Simulation summary

r²SCAN predicts that Al$_{5}$FeHf (P4/mmm, tetragonal) has a bulk modulus of 111 GPa.

r²SCAN gives HfRhP (Pnma) a bulk modulus of 219 GPa.

r²SCAN predicts that CrTi3Te6 (R-3) has a bulk modulus of 44 GPa.

r²SCAN predicts that KCaCO$_{3}$F (P-6m2, hexagonal) has a bulk modulus of 60 GPa.

r²SCAN gives Cr$_{5}$Se$_{8}$ (C2/m, monoclinic) a bulk modulus of 42 GPa.

r²SCAN gives ZnCu$_{2}$SiTe$_{3}$S (P1, triclinic) a bulk modulus of 62 GPa.

r²SCAN predicts that SmGaO3 (Pnma) has a bulk modulus of 194 GPa.

r²SCAN predicts that TmYO3 (C2) has a bulk modulus of 158 GPa.

r²SCAN+rVV10 gives SrLiN (P4$_{2}$/mmc, tetragonal) a bulk modulus of 59 GPa.

r²SCAN gives SnSe$_{2}$O$_{6}$ (P2$_{1}$/c, monoclinic) a bulk modulus of 29 GPa.

r²SCAN predicts that Al$_{3}$Mg$_{2}$KSi$_{2}$O$_{10}$F$_{2}$ (C2, monoclinic) has a bulk modulus of 62 GPa.

r²SCAN+rVV10 predicts that YSCl (Pmmn, orthorhombic) has a bulk modulus of 31 GPa.

r²SCAN gives AgYO$_{2}$ (P6$_{3}$/mmc, hexagonal) a bulk modulus of 116 GPa.

r²SCAN predicts that ZnNi$_{5}$Fe$_{4}$ (Pmmm, orthorhombic) has a bulk modulus of 188 GPa.

r²SCAN predicts that L12 AlTi$_{3}$ (Pm-3m, cubic) has a bulk modulus of 109 GPa. When AlTi3 (P63/mmc) is measured, the bulk modulus is 113 GPa.

r²SCAN gives Fe$_{2}$HoCaO$_{6}$ (Pmn2$_{1}$, orthorhombic) a bulk modulus of 176 GPa.